Simulation summary

When Au2SnSb (space group P4/mmm) is calculated with SevenNet-l3i5 (machine-learned potential), the atomic volume is 24.3 Å³ per atom.

We ran BLYP on Ta (space group Fd-3m) and found that its atomic volume is 19.3 Å³ per atom. Experiment gives Ta (P-421m) a volume of 18.41 Å³/atom (diffraction).

We ran DFT-r2SCAN on CrV2CN2 (space group I4/mmm) (remark: not the ground state; doubtful) and found that its atomic volume is 8.9 Å³ per atom.

When AgCu2AsTe4 (space group I-42m) is calculated with DFT-r2SCAN, the atomic volume is 28.0 Å³ per atom.

We ran PET-MAD-S 1.6 (machine-learned potential) on Ag2SnSiTe4 (space group Ama2) and found that its atomic volume is 33.7 Å³ per atom.

When WMo4Al3 (space group I4/mcm) is calculated with DFT-r2SCAN, the atomic volume is 15.3 Å³ per atom.

We ran DFT-HSE06 on NiAgIr6 (space group P4/mmm) and found that its atomic volume is 14.1 Å³ per atom.

We ran r2SCAN+rVV10 on C6H7NO3 (space group P2_1/m) (1.5 GPa) and found that its atomic volume is 8.2 Å³ per atom. As measured, C6H7NO3 (P21/m) at ambient pressure has a volume of 9.54 Å³/atom (200 K, diffraction).

When MgPbSe2 (space group C2/m) is calculated with PET-OMat-S (machine-learned potential), the atomic volume is 25.5 Å³ per atom.

We ran DFT-PBEsol on TiNb2 (space group Cmcm) (biaxially strained by -1% in the (100) plane) and found that its atomic volume is 17.0 Å³ per atom.

We ran SOGGA on Hg4Zn2S3Te3 (space group P3m1) and found that its atomic volume is 27.3 Å³ per atom.

We ran DFT (LDA) on USn3 (space group P4/mmm) and found that its atomic volume is 22.9 Å³ per atom. As measured, USn3 (Pm-3m) has a volume of 24.38 Å³/atom (diffraction).

We ran DFT-r2SCAN on Li2Al2SeS3 (space group Amm2) (P1 configuration, 50% heteroatomic pairs) and found that its atomic volume is 20.6 Å³ per atom.

We ran rev-vdW-DF2 on MoO3 (space group Cmcm) (under uniaxial strain of -1% in the [010] direction) and found that its atomic volume is 12.6 Å³ per atom. In experiments on unstrained MoO3 (Pnma), the volume is 12.68 Å³/atom (diffraction).

When C13H16Ru (space group P2_12_12_1) (2 GPa) is calculated with PET-MAD-S 1.6+D3(BJ) (machine-learned potential), the atomic volume is 7.4 Å³ per atom. Measurements on C13H16Ru (P212121) at ambient pressure find a volume of 8.90 Å³/atom (150 K, diffraction).

We ran MACE-MPA-0 (machine-learned potential) on Mn2RuGa (space group P4/mmm) (remark: doubtful: it relaxed to a cell whose proportions differ from the given one's by over 8%) and found that its atomic volume is 13.7 Å³ per atom.